Calculated properties

Within HSE06@PBE, the (110) surface of 3C-SiC (6.2-Å-thick slab passivated with hydrogen) is found to have a valence band maximum below the vacuum level of 5.8 eV. Within vdW-DF-cx, AlCl3 (Pm-3m, No. 221) (remark: doubtful) is found to have a hole eff. mass (directional harmonic avg.) of 1.061 m0. The (001) surface of GeO2 (I41/amd, No. 141) (11.4 Å thick film) was studied in GGA-PBE, where its surface formation energy equals 1.8 J m-2. Within r²SCAN, ordered K2.5Na0.5Sb (P3m1, No. 156) (remark: doubtful) is found to have a hole eff. mass (directional harmonic avg.) of 1.392 m0. As substituting for Se in Mg2SnZn3S3Se3 (P31m) (1 in 9) was studied in r²SCAN (remark: doubtful), where its net spin magnetic moment per cell equals 1 μ_B. Within SevenNet-0 (machine-learned potential), Ga substituting for Zn (site 1 of 2) in MgZn3O4 (Amm2) (1 in 12) is found to have an energy of substitution of -0.3 eV. A substitutional phosphorus impurity at the selenium site (P_{Se}) in a sheet of HfSeTe (1 out of 12) was studied in GGA-PBEsol, where its a equals 3.789 Å, its geometric thickness (center to center of the outermost atoms) equals 3.351 Å, its average bond length at the dopant site (3 nearest neighbors) equals 2.491 Å and its relative change in area per atom equals -0.313 %. A neutral vacant iron site (Vac_{Fe}) in FePt2Hg (P4/mmm, No. 123) (32-atom supercell, elemental reference states) was studied in MACE-MPA-0 (machine-learned potential), where its defect formation enthalpy ΔHf equals 1.4 eV. cubic LuCu5 was studied in r²SCAN, where its mean density of states in a window of roughly ±0.4 eV centred on EF equals 0.470 states/eV per atom. Within GGA-PBE, substitutional manganese (Mn_{Cu}) in Cu (Fm-3m, No. 225) (1 out of 27) is found to have an energy of substitution of 0.4 eV. Within GGA-PBE, the (010) surface of SnPb2SiCGe3 (Amm2, No. 38) (20.7 Å thick film) is found to have a mean density of states in a window of roughly ±0.2 eV centred on EF of 0.289 states/eV per atom. In experiments on MgMnGe (P4/nmm), a = 3.97, c = 6.552 Å (diffraction). Within GGA-PBE, MgMnGe (P4/nmm, No. 129) is found to have an a of 3.884 Å and a unit-cell parameter c of 6.511 Å. BiSbSeTe2 (R3m, No. 160) was studied in PET-OMat-S+D3(BJ) (machine-learned potential), where its cell volume per atom equals 31 Å3/atom. A substitutional indium impurity at the magnesium site (In_{Mg}) (next to 3 S and 1 Se) in Mg3S2Se (P3m1, No. 156) (1 out of 12) was studied in BLYP (remark: doubtful: the moment doesn't fit the electron count, so bands are partly filled on this k-mesh), where its net spin magnetic moment per cell equals 0.555 μ_B and its largest atomic spin magnetic moment equals 0.174 μ_B. A 2D sheet of Sn3PbO4 was studied in HSE, where its theoretical electronic band gap equals 3.6 eV. F substituting for O in tetragonal LaOCl (P4/nmm) (1 in 8) was studied in GGA-PBE, where its energy of substitution equals 1.2 eV.